{"formula": "Pd₂Si₃", "sg": "P3̄m1", "xc": "LAK", "density of states within about 0.2 eV of the Fermi level [states/eV per atom]": 0.444}
{"formula": "Co₃Mn₄O₈", "sg": "C2/m", "xc": "PBE+U", "largest spin moment on one atom [μB]": 4.570}
{"formula": "GaYO₃", "sg": "I4/mcm", "xc": "SevenNet-0 (machine-learned potential)", "volume [Å³ per atom]": 11}
{"formula": "trigonal tellurium", "xc": "SevenNet-l3i5 (machine-learned potential)", "shear modulus (Hill average) [GPa]": 6.18, "Young's modulus (Hill average) [GPa]": 17.15, "elastic constant C11 [GPa]": 29.18, "elastic constant C12 [GPa]": 18.84, "elastic constant C13 [GPa]": 25.62, "elastic constant C33 [GPa]": 44.19, "experiment": "shear modulus 16 GPa (trigonal), Young's modulus 41 GPa, C11 32.7 GPa (trigonal, single crystal, constant electric field), C12 9 GPa (single crystal, 293 K, ultrasonic), C13 25.7 GPa (trigonal, single crystal, 298 K), C33 71.7 GPa (single crystal)"}